Calculated properties

Task: estimate the r2SCAN+rVV10 result for ZrAg3NaS4 (#215).
Answer: volume 24.8 Å³ per atom

Task: estimate the HSE06 result for CrB-type CaSi (-1% uniaxial strain along [100]).
Answer: volume 23.6 Å³ per atom
Experimentally, unstrained CaSi (Cmcm) has a volume of 24.22 Å³/atom (diffraction).

Q: What does r2SCAN+SOC give for W2VTiN4 (#38)?
A: The volume is 9.6 Å³ per atom.

Task: estimate the r2SCAN result for LiBeP (F-43m).
Answer: volume 12.9 Å³ per atom
When LiBeP (P4/nmm) is measured, the volume is 13.15 Å³/atom (diffraction).

Task: estimate the r2SCAN result for WV (#65).
Answer: volume 14.6 Å³ per atom

Task: estimate the PBEsol result for Zn2Cd2S3Te (#160) (-3% biaxial strain in the (0001) plane).
Answer: volume 22.9 Å³ per atom

Q: What does vdW-DF2 give for InCu4Pd (#65)?
A: The volume is 15.8 Å³ per atom.

Q: What does PET-MAD-S 1.6 (machine-learned potential) give for In6P3As2Sb (#25)?
A: The volume is 28.0 Å³ per atom.

Task: estimate the HSEsol result for HfCrAs2 (#164) (-1% biaxial strain in the (0001) plane).
Answer: volume 17.8 Å³ per atom

Task: estimate the r2SCAN result for CsIF6 (R-3).
Answer: volume 18.9 Å³ per atom

Q: What does MACE-MPA-0 (machine-learned potential) give for GaInSb2 (#21)?
A: The volume is 26.1 Å³ per atom.

Task: estimate the rev-vdW-DF2 result for HgPb3Se2Te2 (#156).
Answer: volume 41.1 Å³ per atom

Task: estimate the mBEEF result for ZnBaO2 (#63).
Answer: volume 15.8 Å³ per atom
As measured, ZnBaO2 (P3121) has a volume of 17.00 Å³/atom (diffraction).

Q: What does PBEsol give for Ga3In2BSb6 (#25)?
A: The volume is 28.4 Å³ per atom.

Task: estimate the HSEsol result for Ti3TaC2 (#6).
Answer: volume 12.9 Å³ per atom

Q: What does HSE06 give for Zn2Pb2CdSe5 (#160)?
A: The volume is 30.1 Å³ per atom.

Q: What does r2SCAN+SOC give for In4As3Sb (#25)?
A: The volume is 30.1 Å³ per atom.

Q: What does optPBE-vdW give for InNiGe (#216)?
A: The volume is 18.4 Å³ per atom.

Task: estimate the PBEsol+U result for TaTiBa2O6 (#123).
Answer: volume 13.2 Å³ per atom

Task: estimate the PBEsol result for Mn2ScSi2 (#139).
Answer: volume 14.1 Å³ per atom

Q: What does LDA give for ZrScP2 (#166)?
A: The volume is 17.6 Å³ per atom.

Q: What does r2SCAN give for TlCdRhCl6 (P312)?
A: The volume is 28.5 Å³ per atom.

Q: What does PBEsol give for Zn2CuTa (#99)?
A: The volume is 14.0 Å³ per atom.

Q: What does PET-MAD-S 1.6 (machine-learned potential) give for ScLa5O9 (#8)?
A: The volume is 15.9 Å³ per atom.